{"formula": "In2AlPSb2", "sg": "Cm", "case": "(010) surface, 8.8 Å film", "xc": "DFT-PBEsol", "calculated E_gap [eV]": 1.0}
{"formula": "orthorhombic WIrO4(010) slab", "sg": "#65", "case": "6.8 Å thick layer", "xc": "DFT-PBE", "calculated E_gap [eV]": 0.0}
{"formula": "Ba4SnPbO8", "sg": "Cmmm", "xc": "HSE06@PBE", "calculated E_gap [eV]": 3.2}
{"formula": "Li2GeSe2S", "sg": "Cc", "xc": "DFT-PBEsol", "calculated E_gap [eV]": 1.6}
{"formula": "pyrite-type platinum dibismuthide(001) slab", "sg": "#205", "case": "13.4 Å thick layer", "xc": "optB86b-vdW", "calculated E_gap [eV]": 0.0, "lab value": "bulk PtBi2 (β, Pa-3): band gap 0 eV (a metal, no gap)"}
{"formula": "CaTe (calcium monotelluride)", "case": "film, in (110) orientation,, thickness ≈ 9 Å, Cd substituted for the outermost Ca", "xc": "DFT (r2SCAN)", "calculated E_gap [eV]": 0.4}
{"formula": "orthorhombic Ga2AlAsSb2(100) slab", "sg": "#44", "case": "8.6 Å thick layer", "xc": "HSE06@PBE", "calculated E_gap [eV]": 1.1}
{"formula": "NaNbO3", "sg": "R3c", "xc": "HSE06@PBE", "calculated E_gap [eV]": 4.7, "lab value": "NaNbO3 (Pbcm): band gap 3.4 eV (photoconductivity)"}
{"formula": "Ga2TeS", "sg": "Pmn21", "xc": "DFT (LDA)", "calculated E_gap [eV]": 0.7}
{"formula": "monoclinic SnGeO4(001) slab", "sg": "#14", "case": "7.4 Å thick layer", "xc": "RPBE", "calculated E_gap [eV]": 0.9}
{"formula": "rock salt sodium bromide", "sg": "#225", "xc": "hybrid DFT (HSE06)", "calculated E_gap [eV]": 5.5, "lab value": "band gap 7.5 eV (NaCl structure, approximate value)"}
{"formula": "cubic strontium titanium trioxide", "sg": "#221", "xc": "revPBE", "calculated E_gap [eV]": 1.9, "lab value": "band gap 3.26 eV (an indirect gap, at a low temperature, by optical absorption, on a single crystal)"}
{"formula": "hexagonal close-packed palladium(10-10) slab", "case": "9.4 Å thick layer", "xc": "PW91", "calculated E_gap [eV]": 0.0, "lab value": "bulk Pd (phase not stated): band gap 0 eV (a metal, no gap)"}
{"formula": "rhombohedral CoSnO3 (cobalt metastannate)", "sg": "#148", "xc": "r²SCAN+rVV10", "calculated E_gap [eV]": 0.4}
{"formula": "2H-CuInO2", "sg": "P63/mmc", "xc": "HSEsol", "calculated E_gap [eV]": 1.5}
{"formula": "monoclinic GaAlO3(100) slab", "case": "17.7 Å thick layer", "xc": "PBE0@PBE", "calculated E_gap [eV]": 5.5, "lab value": "GaAlO3 (alloy, R-3c): band gap 6.45 eV (film, XPS energy-loss onset)"}
{"formula": "orthorhombic Sn2SSe(100) slab", "sg": "#31", "case": "4.1 Å thick layer", "xc": "DFT (LDA)", "calculated E_gap [eV]": 0.7}
{"formula": "trigonal Ga2TeSe", "sg": "#156", "case": "2D form, 2-layer stack", "xc": "HSE06@PBE", "calculated E_gap [eV]": 1.6, "lab value": "GaTe0.5Se0.5 (alloy, monoclinic, C2/m): band gap 1.8 eV (nanostructure, photoluminescence)"}
{"formula": "monoclinic MoReS4", "sg": "#6", "xc": "r²SCAN+rVV10", "calculated E_gap [eV]": 0.0}
{"formula": "trigonal MgZnO2", "sg": "#156", "xc": "r²SCAN+rVV10", "calculated E_gap [eV]": 2.2, "lab value": "Mg0.5Zn0.5O (alloy): band gap 4.5 eV (film)"}
{"formula": "rhombohedral Ga2NP(11-20) slab", "sg": "#160", "case": "7.0 Å thick layer", "xc": "optB88-vdW", "calculated E_gap [eV]": 1.0}
{"formula": "FeB-type YNi(010) slab", "case": "8.1 Å thick layer", "xc": "DFT (r2SCAN)", "calculated E_gap [eV]": 0.0}
{"formula": "ZrPtSiGe", "sg": "Pmm2", "xc": "DFT (LDA)", "calculated E_gap [eV]": 0.0}
{"formula": "orthorhombic Rb2Se3(110) slab", "sg": "#36", "case": "12.5 Å thick layer", "xc": "DFT-PBEsol", "calculated E_gap [eV]": 0.9}